formula; symmetry; case; functional; remark; result; experimental value
GeSiC; Imm2; -1.5% uniaxial strain along [100]; PBEsol; -; lowest zone-centre optic mode frequency (negative when imaginary) 118.1 cm-1; -
ordered Na₀.₅Rb₀.₅LaTe₂; P2/m; -; r²SCAN; -; hole effective mass (harmonic mean over directions) 0.516 m_e; -
ordered CdSe₀.₁₂₅Te₀.₈₇₅; P4̄m2; -; Stillinger-Weber (force field); -; "elastic stiffness c44 24.66 GPa; Voigt-Reuss-Hill Poisson ratio ν_VRH 0.294; polycrystalline longitudinal elastic wave velocity v_l 3.499 km s⁻¹; transverse elastic wave velocity in the polycrystal 1.890 km s⁻¹; Debye temperature (elastic) 195.6 K"; -
ordered Mg₀.₅Zn₀.₅Sc; P4mm; -; r2SCAN+SOC; -; ΔH_f -0.15 eV per atom; -
Nb₂Pt; I4/mcm; -; HSE06; -; "elastic stiffness c33 467.1 GPa; elastic stiffness c44 110.4 GPa; Voigt-Reuss-Hill Poisson ratio ν_VRH 0.304; polycrystalline longitudinal elastic wave velocity v_l 5.566 km s⁻¹; transverse elastic wave velocity in the polycrystal 2.953 km s⁻¹; Debye temperature (elastic) 378.4 K"; -
Pt₂Cu₃; R3̄m; under biaxial strain of +1.2% in the (0001) plane; MEAM (force field); -; cell volume per atom 13.6 Å³ per atom; -
Li2SiO3; Cc; -; SevenNet-l3i5 (machine-learned potential); without LO-TO splitting; highest Γ-point phonon frequency 987 cm-1; -
CoPt5Cu6; P-62m; -; HSE06; -; computed electronic band gap 0.00 eV; -
CdSe (cadmium selenide); Fm3̄m; -; r²SCAN; -; "highest phonon frequency at q = 0 for the cell used in the calculation 158.2 cm-1; near-Fermi-level density of states (DOS, window half-width ≈ 0.4 eV) 0.297 states/eV per atom"; -
NaHgSbS₄; I4̄; -; HSE06; -; computed lowest direct bandgap 2.705 eV; -
KCO3; R-3c; -; r²SCAN; -; "calculated density 1.892 g cm⁻³; average nearest-neighbor distance 1.566 Å; unit cell dimension a 5.553 Å; unit cell dimension c 19.54 Å; average nearest-neighbor distance at the 6-coordinate K site 2.735 Å"; -
2H-silver; -; -; r2SCAN+SOC; -; cell volume per atom 17.3 Å³ per atom; volume 17.81 Å³/atom (diffraction)
Y₃ZnNiCuAl₃; P6̄; -; PET-OMat-S (machine-learned potential); -; lowest zone-centre optic mode frequency (negative when imaginary) 110.3 cm-1; -
KICl₂ (potassium dichloroiodate); C2/c; -; rMS-RPBEl; -; cell volume per atom 46.9 Å³ per atom; KICl2 (P21/c): volume 33.47 Å³/atom (diffraction)
Cd2HgZnSe3S; Pmm2; -2.4% biaxial strain in the (001) plane; PET-MAD-S 1.6 (machine-learned potential); -; "total energy per atom referenced to zero strain 5.035 meV atom⁻¹; average in-plane normal stress (+ tensile, − compressive) -1.307 GPa"; -
Ag₂Rh₅; I4/mmm; under uniaxial strain of +2% in the [001] direction; r2SCAN+D3(BJ)-ATM; -; cell volume per atom 14.7 Å³ per atom; -